First-principles data

Formula  Space group  System  Theory  Remark  Calculated bandgap energy [eV]  experiment
Y2ScGaN4  R3m  on the lattice of Y2ScInN4  LAK  -  1.27  -
PbSnGeTe3  Cc  -  evGW0@r2SCAN  -  0.46  -
AlN  F-43m  +1.5% uniaxial strain along [001]  r2SCAN  -  3.87  unstrained AlN (zincblende, F-43m): band gap = 5.34 eV
Al4NP2As  Pmm2  -  TM  -  0.90  -
SnWS4  P-6m2  -  HSE06+D3(BJ)  -  0.56  -
RuLu2LiO6  P21/c  -  HISS  -  3.21  -
RuPSe  P21/c  ε_biax = +0.75% in the (001) plane  HSE06  -  1.01  -
Zn2STe  R3m  +3% biaxial strain in the (10-10) plane, other dimensions held  GLLB-SC  -  0.58  unstrained ZnS0.5Te0.5 (alloy): band gap = 2.36 eV
TlTa3  P4/mmm  -  PBEsol  -  0.00  -
MgHg2Se3  Cmc21  -  LDA  doubtful: the gap is so narrow that the bands may be crossed or inverted  0.08  -
AlZr2  I4/mcm  -  HSE06  -  0.00  AlZr2 (phase not stated): band gap = 0 eV (metallic, no gap)
NbBiCa2O6  C2/m  -  TPSSh  -  2.65  -
LaH2I  R-3m  +1.5% shear strain between [11-20] and [1-100]  HISS  -  3.44  -
SnCuPd2  P4/mmm  -  r2SCAN+SOC  -  0.00  -
InB4NAs4  R3m  ε_biax = +1.2% in the (10-10) plane  PBEsol  doubtful: the gap is so narrow that the bands may be crossed or inverted  0.07  -
W3Ru  Pm-3n  -  HSEsol+SOC  -  0.00  -
ordered RbI0.5Cl0.5  Amm2  -  HSEsol  -  4.85  -
GaCo4Ti  F-43m  with the lattice vectors of LuCo4Ga  LDA (VWN)  -  0.00  -
GeH3Cl  Cmc21  at a pressure of 3 GPa  HISS  -  6.56  -
B19 AuTi  -  ε_biax = +1% in the (001) plane  HSE06  -  0.00  -
Sb2S2Te  R3m  -  LC-ωPBE  -  4.56  -
FeSi  R-3m  -  WC  -  0.00  FeSi (cubic B20, P213): band gap = 0.07 eV (single crystal, infrared reflectivity)
GaAl4As5  I-4m2  -  HSE06  -  2.09  -
HgMg3S2Se2  R3m  -  HSEsol  -  2.02  -
In5NP3As  Imm2  -3% uniaxial deformation along [100]  HSE06  -  0.31  -
La2SSe2  Immm  -  HSE06  -  2.39  -
CoMnTa4  I422  -  optB88-vdW  -  0.00  -
Ge  Cmcm  -  N12-SX  -  0.84  -
ZrMoTi2Si4  Pm  -  r2SCAN  -  0.00  -
SeO2  Pmc21  -  B1WC  -  5.06  -
ZnSnS2  P3m1  -  rSCAN  -  1.14  -
ErPtBi  F-43m  on the lattice of ErPtSb  HSE06  doubtful: the run may have ended in a false, metastable or unconverged electronic or spin state  0.00  -